Calculated properties

Crystal  Space group  Method  Calculated band-gap energy [eV]  experimental value
lanthanum mononitride  R3m, no. 160  an optimally tuned hybrid with spin-orbit coupling  1.33  -
KMgRhF₆  Pnma, no. 62  HSE06  3.66  -
Sr₂CaMgSn₂  P4₂/nmc, no. 137  HSE06  0.68  -
LaAgAuTl  F-43m  PBE  0.00  -
LiAgI₂  I-42d, no. 122  r2SCAN  3.09  -
trigonal trimagnesium diarsenide  -  DD-r²SCANH with spin-orbit coupling  1.85  Mg3As2 (cubic, Ia-3): band gap = 2.6 eV
Cs₂AgScCl₆  Fm-3m, no. 225  HSE06+D3  4.97  -
KYS₂  R-3m, no. 166  GW (G0W0@r²SCAN)  4.13  KYS2 (R-3m): band gap = 4.01 eV (doped, band edge in photoluminescence excitation)
CsBeBr₃  Immm, no. 71  HSE06  6.15  -
ZrGe₂O₆  C2, no. 5  HSE06  6.02  -
ScVC₂  R-3m, no. 166  r2SCAN  0.00  -
CaCu₂SnP₂  P-3m1, no. 164  r2SCAN  0.00  -